Simulation summary

| Compound | Space group | Theory | Enthalpy of formation [eV/atom] | measured |
|---|---|---|---|---|
| neighborite (MgNaF3) | - | HSEsol | -3.40 | formation enthalpy -1716 kJ/mol (298 K) |
| tetragonal CuLaOS | P4/nmm, #129 | DFT-PBEsol | -2.10 | - |
| monoclinic CsSbSe2 | P21/c, #14 | r2SCANh | -0.86 | - |
| CaC2-type BaC2 | - | r2SCAN0 | -0.11 | formation enthalpy -18 kcal/mol, or -0.26 eV/atom (298 K) |
| sulvanite NbCu3S4 | - | HSE06+D3 | -0.62 | - |
| monoclinic CrLiGe2O6 | P21/c, #14 | HSE06+D3 | -2.02 | - |
| Cr2CdSe4 spinel | - | PBE+U | -0.63 | - |
| monoclinic LiH3Se2O6 | Pc, #7 | PBE+D3 | -1.10 | formation enthalpy -1371.7 kJ/mol (single crystal, 298.15 K, solution calorimetry) |
| half-Heusler BiPtLu | - | r2SCAN+D4 | -1.09 | - |
| tetragonal Th3Si2 | P4/mbm, #127 | HSEsol | -0.78 | formation enthalpy -279.6 kJ/mol (298 K) |
| B1 NaI | - | B3LYP | -1.48 | formation enthalpy -288 kJ/mol (298 K) |
| L12 SnPd3 | Pm-3m, #221 | AM05 | -0.56 | - |